compound & symmetry & system & method & theoretical electronic band gap [eV] & observed \\
\hline
YNiSb & F-43m, No. 216 & at 3 GPa & B3LYP & 1.0 & - \\
AlBN2 & P-4m2 & - & optB88-vdW & 3.2 & - \\
CaCu5 & P6/mmm, No. 191 & - & AM05 & 0.0 & - \\
half-Heusler LiZnP & - & - & optB88-vdW & 1.3 & band gap = 2.04 eV (direct) \\
zinc-blende GaAs & F-43m, No. 216 & - & PBEsol & 0.4 & band gap = 1.42 eV (cubic, direct) \\
CdCl2-type CdBr2 & R-3m, No. 166 & +4.5% uniaxial strain along [11-20], other dimensions held & HSE06@PBE & 3.7 & unstrained CdBr2 (R-3m): band gap = 4.47 eV \\
ordered AlAs0.5Sb0.5 & P-4m2, No. 115 & -0.75% biaxial strain in the (001) plane & HSE06 & 1.3 & - \\
PtRu3 & P-6m2 & - & LDA & 0.0 & - \\
ordered Zr0.5Hf0.5O2 & I41/a, No. 88 & - & PBEsol & 4.2 & - \\
antifluorite Li2S & Fm-3m, No. 225 & -2% uniaxial strain along [111] & PBE0@PBE & 4.9 & - \\
α-LiAlO2 & R-3m, No. 166 & at 3 GPa & GW (G0W0@PBE) & 9.5 & - \\
YGaN2 & P-4m2 & at 2.5 GPa & optB88-vdW & 0.4 & - \\
α-MgH2 & P42/mnm & - & GW (G0W0@PBE) & 5.6 & - \\
ordered Sc0.5Al0.5N & P-4m2, No. 115 & +2% biaxial strain in the (001) plane & GW (G0W0@PBE) & 3.1 & - \\
BeZnS2 & P-4m2, No. 115 & +1% uniaxial strain along [100] & GW (G0W0@PBE) & 4.3 & - \\
CsCl-type IrAl & - & at 10 GPa & PBEsol & 0.0 & - \\
rock-salt BaTe & Fm-3m & - & PBEsol0 & 2.9 & - \\
SrCd2P2 & C2/m, No. 12 & - & PBEsol & 0.8 & SrCd2P2 (P-3m1): band gap = 1.29 eV (a direct gap, at 298 K, by photoluminescence, on a powder) \\
galena (PbS) & Fm-3m & - & GW (G0W0@PBE) & 0.8 & band gap = 0.41 eV (direct) \\
diamond cubic Si & Fd-3m, No. 227 & - & PBE & 0.6 & band gap = 1.12 eV (diamond structure) \\
ordered Hf0.25Zr0.75C & P4/mmm, No. 123 & - & PBEsol & 0.0 & - \\
wurtzite MgSe & P63mc, No. 186 & - & GW (G0W0@PBE) & 4.1 & MgSe (zincblende, F-43m): band gap = 4.0 eV \\
CaGaSnH & P3m1 & - & HSE06@PBE & 0.7 & - \\
TaAl & P-3m1, No. 164 & - & PBE & 0.0 & TaAl (phase not stated): band gap = 0 eV (metallic, no gap) \\
SrSe & Fm-3m & on the lattice of SrS & HSE03 & 2.5 & unstrained SrSe (NaCl type, Fm-3m): band gap = 3.81 eV (single crystal, 2 K, indirect, X conduction band to Γ valence band) \\
marcasite-type RuAs2 & - & -1.5% biaxial strain in the (100) plane & GW (G0W0@PBEsol) & 0.8 & unstrained RuAs2 (Pnnm): band gap = 0.69 eV (powder, temperature-dependent resistivity) \\
CsCl-type YCu & - & on the lattice of YAg & PBEsol & 0.0 & unstrained YCu (B2 (CsCl type), Pm-3m): band gap = 0 eV (a metal, no gap) \\
KLaS2 & R-3m, No. 166 & - & TASK & 4.0 & KLaS2 (R-3m): band gap = 3.82 eV (doped, band edge in photoluminescence excitation) \\
CsAu & Pm-3m, No. 221 & +2.4% biaxial strain in the (110) plane & TASK & 2.5 & unstrained CsAu (Pm-3m): optical gap = 2.5 eV (strong excitonic absorption threshold, weaker absorption at lower energies, optical absorption) \\
rutile SnO2 & P42/mnm, No. 136 & - & revPBE+D3 & 0.3 & band gap = 3.7 eV (rutile, 0 K) \\
ordered AgBr0.5Cl0.5 & P4/mmm, No. 123 & - & HSE06@PBE & 1.9 & - \\
rock-salt LaTe & Fm-3m, No. 225 & at 3 GPa & PBE & 0.0 & LaTe (NaCl type, Fm-3m) at ambient pressure: band gap = 0 eV (a metal, no gap) \\